r²SCAN+SOC run on orthorhombic ordered BaZn0.75Cd0.25Sn (No. 44) (remark: doubtful: it includes the strain energy of another functional's geometry) finished: ΔH_mix relative to BaZnSn (P63/mmc) and BaCdSn (P63/mmc) = 5.681 meV/atom
SevenNet-0 (machine-learned potential) run on BiNbO4 (Cmc21), +2.25% uniaxial strain along [010] finished: cell volume per atom = 15 A^3/atom; vs experimental value: unstrained BiNbO4 (P-1): volume = 13.55 Å³/atom (diffraction)
BEEF-vdW run on tetragonal AgSrO2 (No. 123), uniaxial [001] strain of -0.8% finished: cell volume per atom = 16 A^3/atom
DFT-HSE06 run on wurtzite ZnTe (No. 186), uniaxial [0001] strain of +4.5% finished: calculated bandgap = 1.9 eV; vs experimental value: ZnTe (P63mc): band gap = 2.3 eV (nanostructure, micro-photoluminescence of single nanowires at room temperature)